First-principles data

With PBE+D3(BJ), we obtain for GaAlAsSb (Pmm2, No. 25) a volume of 26.0 Å³/atom.
With DFT (r2SCAN), we obtain for wurtzite-stannite Cu2MnSiS4 a volume of 18.4 Å³/atom.
Calculations on lithium aluminum disulfide (P3m1, No. 156) with PET-MAD-S 1.6 (machine-learned potential) yield a volume of 19.8 Å³/atom.
With AM05, we obtain for MgZn3O4 (Pm, No. 6) a volume of 12.0 Å³/atom.
With CHGNet 0.3.0 (machine-learned potential), we obtain for B2 CoTi (Pm-3m, No. 221) a volume of 13.3 Å³/atom.
Calculations on In2B3N5 (Imm2, No. 44) with PET-OMAD-S (machine-learned potential) yield a volume of 8.9 Å³/atom.
Calculations on molybdenum mononitride (I4/mmm, No. 139) with DFT (PBE) yield a volume of 12.1 Å³/atom. Experimentally, MoN (P63mc) has a volume of 10.01 Å³/atom (diffraction).
With optB86b-vdW, we obtain for CdBiO2Cl (P21/m) a volume of 19.1 Å³/atom. In the lab, it shows a volume of 18.65 Å³/atom (293 K, diffraction).
With MACE-MPA-0 (machine-learned potential), we obtain for In3P2As (P3m1) a volume of 27.6 Å³/atom.
With DFT (PBE), we obtain for lutetium orthoniobate (P2/c, No. 13) a volume of 11.9 Å³/atom.
Calculations on WTiO4 (I-4m2, No. 119) with PET-OMAD-S (machine-learned potential) yield a volume of 10.9 Å³/atom.
Calculations on V6CdGe (Pm-3, No. 200) with PET-OMAD-S (machine-learned potential) yield a volume of 13.8 Å³/atom.